crystal & symmetry & method & remark & highest phonon wavenumber at q = 0 (without LO–TO splitting) [cm^-1] & measured \\
\hline
Al$_4$PN$_2$Sb & Pmm2, no. 25 & GGA-PBEsol & without LO-TO splitting & 593 & - \\
BaAlSi & P-6m2 & r²SCAN & without LO-TO splitting & 417 & - \\
cinnabar mercury(II) telluride & - & PBE+D3 & without LO-TO splitting & 162 & HgTe (zinc blende, F-43m): highest zone-centre phonon 116 cm⁻¹ (film, 1.5 K, resonant Raman scattering) \\
GaNbC$_2$ & P6$_3$mc, no. 186 & PET-OMAD-S (machine-learned potential) & without LO-TO splitting & 795 & - \\